Computed values

Formula; Space group; Case; Functional; Remark; E_vac − E_F [eV]; experiment
beta1-NiZn; P4/mmm; (110) surface, 5.7 Å film; DFT-LDA; -; 4.57; -
Mo (molybdenum); -; (111)-oriented surface, d_slab = 6.3 Å; DFT (PBE); -; 3.91; work function 4.3 eV (single crystal, (111) face, thermionic emission)
AuSe (gold monoselenide); #12; (010)-oriented surface, d_slab = 3.7 Å; revPBE; -; 3.30; -
C (carbon); -; B substitutional in a sheet, 12.5% B-doped; HSE06 hybrid DFT; -; 5.58; -
Pb3Si2C3; -; isolated sheet; r2SCAN meta-GGA; doubtful; 4.19; -
ZrSeTe; P3m1; sheet, 1 layer; r2SCAN meta-GGA; -; 4.93; -
W (tungsten); -; (111)-oriented surface, d_slab = 10.0 Å; r2SCAN+rVV10; -; 4.37; work function 4.38 eV (single crystal, (111) face, from Richardson plot, thermionic emission)
CaGa(100); #63; d_slab = 7.9 Å; DFT (PBEsol); -; 3.06; -
trigonal barium disilicide(11-20); -; d_slab = 8.2 Å; DFT-LDA; -; 3.31; -
WMo3N2(100); #44; d_slab = 6.3 Å; DFT (PBEsol); -; 4.04; -
rock-salt titanium monocarbide(001); #225; d_slab = 12.9 Å; r2SCAN meta-GGA; -; 4.55; work function 3.8 eV ((001) face, experiment quoted from Oshima et al.)
LaRh2As2(100); #129; d_slab = 4.3 Å; r2SCAN meta-GGA; -; 4.03; -
NbRu2Al(110); #123; d_slab = 8.7 Å; MS2; -; 4.61; -
pyrite-type palladium diselenide(001); -; d_slab = 6.3 Å; RPBE; -; 5.00; PdSe2 (puckered pentagonal layered, Pbca): work function 4.88 eV (film, 20 layers, Kelvin probe force microscopy)
TiVO4; -; isolated sheet; DFT (PBEsol); -; 6.29; -
orthorhombic tungsten telluride; -; isolated sheet, 1-layer slab; PBE+D3(BJ); -; 4.33; WTe2 (Pmn21): work function 4.9 eV ((001) face, laser ARPES)
RuPdNiSi6; I4mm; (100) surface, 7.8 Å film; DFT (PBE); -; 4.85; -
Hf2ZrCN2(110); #107; d_slab = 6.8 Å; DFT (PBEsol); -; 2.69; -
Co; -; (111) film, about 8 Å thick; DFT (PBE); -; 4.99; -
Zr3WRu2Si3(010); #38; d_slab = 11.9 Å; DFT (PBE); -; 3.92; -
Ni2Ge (dinickel germanide); #62; (001)-oriented surface, d_slab = 3.6 Å; DFT (PBE); -; 4.48; -
FeNbSe4; Cm; sheet, 1 layer; PBE+D3(BJ); -; 4.71; -
LiRuGa2; -; slab cut parallel to the (110) plane, ≈11 Å thick, Ga → In substitution at the outermost Ga sites; DFT (PBEsol); -; 4.29; -
CuAlTe2 (copper aluminum telluride); #166; (11-20)-oriented surface, d_slab = 5.9 Å; DFT (PBEsol); -; 4.51; -